First-principles data

- Mg2Sc3Cu [P4/mmm], Pb substituting for Mg, 1 in 8: HSE12 mean density of states in a window of roughly ±0.4 eV centred on E$_{F}$ 0.461 states/eV per atom
- SmCa4B3O10 [#8], lanthanum substitutional on calcium (site 1 of 2), 1 out of 8: SevenNet-0 (machine-learned potential) ΔE$_{sub}$ -0.29 eV
- ZnTe [#181], Ge$_\text{Zn}$, substitution level 1/12: MS-PBEl (remark: doubtful: it includes the strain energy of another functional's geometry) ΔE$_{sub}$ 1.14 eV
- Mo$_{3}$VSeTe$_{7}$ [#156]: r2SCAN+rVV10 lattice parameter along the a axis 3.524 Å, cell length c 27.97 Å
- ScSi$_{2}$TaO$_{8}$ [#82], neutral V$_\text{Si}$ (site 1 of 2), vs. pure elements, 48 atoms/cell: HSE06 hybrid DFT formation enthalpy 14.34 eV
- (100)-oriented HfRuSi surface [#62], 9.5 Å slab: r2SCAN meta-GGA mean density of states in a window of roughly ±0.2 eV centred on E$_{F}$ 0.655 states/eV per atom
- Ta$_{2}$Nb$_{2}$As$_{3}$P$_{5}$ [#1]: SCAN calculated energy gap 0.00 eV
- (110)-oriented Sc$_{6}$As$_{2}$S surface [#12], 10.6 Å slab: HSE06 hybrid DFT calculated energy gap 0.00 eV
- (100)-oriented RhPtNi$_{2}$ surface [#119], 7.3 Å slab: r2SCAN meta-GGA mean density of states in a window of roughly ±0.2 eV centred on E$_{F}$ 1.037 states/eV per atom, spin polarization near the Fermi level -51.12 %, largest on-site spin moment 1.034 Bohr magnetons
- D019 Ti$_{3}$Al, Ge$_\text{Ti}$, substitution level 1/18: GGA-PBEsol ΔE$_{sub}$ -0.52 eV
- Ti2NbRu6Al3 [P-3m1], (10-10) surface, 7.4 Å film: rev-vdW-DF2 vacuum work function 4.36 eV
- VCuAl [#107], neutral vanadium antisite on the Al site, 27-site supercell: PBEsol+DMFT highest long-lived on-site d-electron moment in the paramagnetic (PM) phase 0.648 Bohr magnetons, maximum instantaneous local moment of a d shell 1.981 Bohr magnetons
- La4HfAs5 [I4]: PET-OMat-S (machine-learned potential) (remark: without LO-TO splitting) highest phonon wavenumber at q = 0 (without LO–TO splitting) 180 cm⁻¹
- NpRu$_{2}$Si$_{2}$ [#139]: GGA-PBEsol mean density of states in a window of roughly ±0.2 eV centred on E$_{F}$ 2.106 states/eV per atom, spin polarization near the Fermi level 74.38 %, largest on-site spin moment 3.359 Bohr magnetons [lab value: ordered moment 1.5 μB (for Np)]
- Y6AsSe5 [C2/m], (010) surface, 18.1 Å film: HSE12s (remark: doubtful: it includes the strain energy of another functional's geometry) γ$_{surf}$ 0.88 J m-2
- L12 ScRh$_{3}$: OFR2 mean density of states in a window of roughly ±0.2 eV centred on E$_{F}$ 0.894 states/eV per atom, mean Fermi velocity ⟨v$_{F}$⟩ 4.042 10⁵ m/s